AuRb2Cs3SbP [No. 160] by r²SCAN -> volume 40 Å³ per atom
ordered Mg0.25Hg0.75Te [No. 38] by PBEsol -> volume 34 Å³ per atom
ZrMo2O8 (zirconium molybdenum oxide) [No. 164] by rev-vdW-DF2 -> volume 16 Å³ per atom; vs expt.: ZrMo2O8 (C2/c): volume 13.00 Å³/atom (diffraction)
Co-Ni-Pt-Cu compound Co2Ni3Pt5Cu6 [No. 1], P1 order with 41% unlike pairs by EAM (force field) -> volume 12 Å³ per atom